Calculated properties

| formula | space group | case | theory | calculated smallest direct gap [eV] | experiment |
|---|---|---|---|---|---|
| Rb2S3 (rubidium trisulfide) | Cmc21 | - | HSE06@PBE | 2.421 | - |
| ordered Ga0.2Al0.8P | I-4 | (1 0 0) surface, 13.0-Å-thick slab | PBE | 1.079 | - |
| tiemannite (mercuric selenide) | - | (1 1 0) surface, 8.8-Å-thick slab | HSE06 | 1.279 | bulk HgSe (F-43m): band gap = 0.0 eV (zero-gap material) |
| ordered AlAs0.5Sb0.5 | R3m | (11-20) surface, 10.4-Å-thick slab | LDA | 0.999 | - |
| Ga2AlAs2Sb | Cm | (0 1 0) surface, 6.3-Å-thick slab | PBEsol+D3 | 0.595 | - |
| GaAl2Sb3 | - | (11-20) slab, ~9 Å thick ({110} of the parent cubic lattice), outermost Sb replaced by P | HSE06@PBE | 1.212 | - |
| W2SSe3 | P21/m | sheet, 1 layer | HSE06@PBE | 2.186 | - |
| ordered GaTe0.5Se0.5 | P3m1 | two-dimensional structure, 2L | PBE+D3(BJ) | 0.979 | GaTe0.5Se0.5 (alloy, monoclinic, C2/m): band gap = 1.8 eV (nanostructure, photoluminescence) |
| δ-gallium(II) selenide | P63mc | - | HSE06@PBE | 1.516 | GaSe (P63mc): band gap = 3.5 eV (film, 1 layer, 77 K, scanning tunnelling spectroscopy) |
| beta-silicon nitride | P63/m | (0001) surface, 7.3-Å-thick slab | PBE | 2.033 | bulk Si3N4 (γ, spinel, Fd-3m): band gap = 5.05 eV (direct) |
| ordered MgS0.5Te0.5 | Cm | - | r²SCAN | 2.492 | - |
| SnSi5 | P3m1 | (11-20) surface, 8.0-Å-thick slab passivated with hydrogen | HSE06@PBE | 1.788 | - |
| tetragonal zirconium oxysulfide | - | (1 0 0) surface, 7.2-Å-thick slab | HSE06@PBE | 2.978 | - |
| LiInO2 | R-3m | - | r²SCAN | 3.166 | - |
| InAl2As3 | I-4m2 | (1 0 0) surface, 6.1-Å-thick slab | LDA | 0.646 | - |
| ordered Al0.5Ga0.5Cl3 | C2 | - | PBE+D4 | 3.716 | - |
| LaYO3 (lanthanum yttrium oxide) | C2/m | (0 1 0) surface, 5.7-Å-thick slab | PBE | 2.473 | - |
| chalcopyrite AgGaS2 | I-42d | (110) surface, 8.2 Å film | PBE0@PBE | 3.461 | bulk AgGaS2 (I-42d): band gap = 2.7 eV (77 K, photoluminescence excitation) |
| ordered In0.25Ga0.25Al0.5P | Cm | (0 1 0) surface, 6.0-Å-thick slab | PBEsol | 0.521 | - |
| zinc-blende ZnO | - | (1 1 0) surface, 4.9-Å-thick slab | PBE | 1.496 | bulk ZnO (zinc blende, F-43m): band gap = 3.27 eV |
| wurtzite indium(III) nitride | - | (11-20) surface, 8.8-Å-thick slab | HSE06 | 1.231 | bulk InN (P63mc): band gap = 0.7 eV (300 K, direct) |
| Hg2As3I | C2/c | - | PBE | 0.718 | - |
| PbSnBr6 | R3 | - | r²SCAN | 1.972 | - |
| ordered Cd0.5Zn0.5S0.5Se0.5 | P3m1 | (11-20) surface, 4.1-Å-thick slab | HSE06@PBE | 3.455 | Cd0.5Zn0.5S0.5Se0.5 (wurtzite, P63mc): band gap = 2.45 eV (film, 300 K, optical transmission) |